Within GGA-PBEsol, C₅Si₃Ta₂ [P3m1, trigonal] (-0.75% strain applied along the [0001] axis) (remark: without LO-TO splitting) is found to have a top zone-centre optical mode of 807 1/cm.
Within r²SCAN, NbNi4 [I4/m] (remark: without LO-TO splitting) is found to have a top zone-centre optical mode of 245 1/cm.
Within r²SCAN, AlGa5N6 [R3] (remark: without LO-TO splitting) is found to have a top zone-centre optical mode of 706 1/cm.
BiNaO₂ [C2/c, monoclinic] was studied in GGA-PBEsol (remark: without LO-TO splitting), where its top zone-centre optical mode equals 449 1/cm.
AgCuSrZn [R3m, rhombohedral] was studied in GGA-PBEsol (remark: without LO-TO splitting), where its top zone-centre optical mode equals 194 1/cm.
GaN₅Y₄ [Immm, orthorhombic] (keeping the Sc₄GaN₅ lattice) was studied in r²SCAN (remark: without LO-TO splitting), where its top zone-centre optical mode equals 774 1/cm.
Within GGA-PBEsol, Li3NbO4 [I4/mmm] (at 4.5 GPa) (remark: without LO-TO splitting) is found to have a top zone-centre optical mode of 695 1/cm.
Nb₃Zn [Pm3̄m, cubic] was studied in GGA-PBEsol (remark: without LO-TO splitting), where its top zone-centre optical mode equals 244 1/cm.
Experimentally, unstrained BN (hexagonal, P63/mmc) has a highest zone-centre phonon of 1370 cm⁻¹ (Lorentz oscillator parameters from literature infrared data). BN [P6̄m2, hexagonal] (-3% strain applied along the [11̄00] axis) was studied in GFN1-xTB (tight binding) (remark: without LO-TO splitting), where its top zone-centre optical mode equals 1339 1/cm.
Ba₃O₇Sn₂ [Cmmm, orthorhombic] ((001) biaxial strain, ε = -1%) was studied in r²SCAN (remark: without LO-TO splitting), where its top zone-centre optical mode equals 675 1/cm.
AgAlGa₄Se₈ [P4̄2m, tetragonal] was studied in r²SCAN (remark: without LO-TO splitting), where its top zone-centre optical mode equals 362 1/cm.
Within GGA-PBEsol, SnGeN2 [I-42d] (remark: without LO-TO splitting) is found to have a top zone-centre optical mode of 769 1/cm.
Cu₂SSeSnTe₂Zn [Cm, monoclinic] was studied in GGA-PBEsol (remark: without LO-TO splitting), where its top zone-centre optical mode equals 284 1/cm.
As measured, unstrained S3Zr (P21/m) has a highest zone-centre phonon of 529 cm⁻¹ (298 K, Ag mode, Raman). S₃Zr [P2₁/m, monoclinic] (-1% strain applied along the [100] axis) was studied in r²SCAN+D3(BJ) (remark: without LO-TO splitting), where its top zone-centre optical mode equals 539 1/cm.
Within GGA-PBEsol, L21 AlNbRu₂ (-0.8% strain applied along the [001] axis) (remark: without LO-TO splitting) is found to have a top zone-centre optical mode of 314 1/cm.
Within BLYP, Ag₂Se₂Sr [P3̄m1, trigonal] (remark: without LO-TO splitting) is found to have a top zone-centre optical mode of 143 1/cm.
Within AM05, CdLuAsS [R3m] (remark: without LO-TO splitting) is found to have a top zone-centre optical mode of 280 1/cm.
Within PET-OMAD-S+D3(BJ) (machine-learned potential), InSSbSe₂ [P3m1, trigonal] (remark: without LO-TO splitting) is found to have a top zone-centre optical mode of 236 1/cm.
Cd₅S₃SeTe₂Zn [Cm, monoclinic] ((010) biaxial strain, ε = -2%) was studied in r²SCAN (remark: without LO-TO splitting), where its top zone-centre optical mode equals 299 1/cm.
AgCuIn₂Se₂Te₂ [P1, triclinic] (under +0.75% shear between [010] and [100]) was studied in r²SCAN (remark: without LO-TO splitting), where its top zone-centre optical mode equals 199 1/cm.
BaF₆Pb₂ [Immm, orthorhombic] (at a pressure of 2.5 GPa) was studied in r²SCAN (remark: without LO-TO splitting), where its top zone-centre optical mode equals 328 1/cm.
Within HSE, Fr2Na3Cl5 [C2/m] (remark: without LO-TO splitting) is found to have a top zone-centre optical mode of 188 1/cm.
AuMgPtSc [F4̄3m, cubic] (keeping the MgScPtCu lattice) was studied in HISS (remark: without LO-TO splitting), where its top zone-centre optical mode equals 301 1/cm.
Within DFT-LDA, AgLaMgP₂ [P3m1, trigonal] (keeping the MgLaAuP₂ lattice) (remark: without LO-TO splitting) is found to have a top zone-centre optical mode of 326 1/cm.